DFT results

[DFT (LDA)] indium monotelluride (InTe) (P6₃/mmc) (remark: without LO-TO splitting): top zone-centre optical mode = 214 cm^-1
[DFT-PBE] AlInAsSb (Pmm2) (remark: without LO-TO splitting): top zone-centre optical mode = 317 cm^-1
[PET-OMAD-S (machine-learned potential)] In₃SbS₃ (R3c) (remark: without LO-TO splitting): top zone-centre optical mode = 302 cm^-1
[SevenNet-0 (machine-learned potential)] InGa₂AlSb₄ (Cm) (remark: without LO-TO splitting): top zone-centre optical mode = 285 cm^-1
[SevenNet-0 (machine-learned potential)] Be3ZnO4 (Amm2) (remark: without LO-TO splitting): top zone-centre optical mode = 865 cm^-1
[DFT-PBEsol] silica (SiO₂) (P6₂22), (10-10) biaxial strain, ε = -1.5% (remark: without LO-TO splitting): top zone-centre optical mode = 1201 cm^-1 [expt.: unstrained SiO2 (P42/mnm): highest zone-centre phonon = 966.2 cm⁻¹ (Raman)]
[DFT-PBE] KBiHf2O6 (C2/m) (remark: without LO-TO splitting): top zone-centre optical mode = 745 cm^-1
[DFT-PBE] La₄InSnPb₄ (P4/m) (remark: without LO-TO splitting): top zone-centre optical mode = 128 cm^-1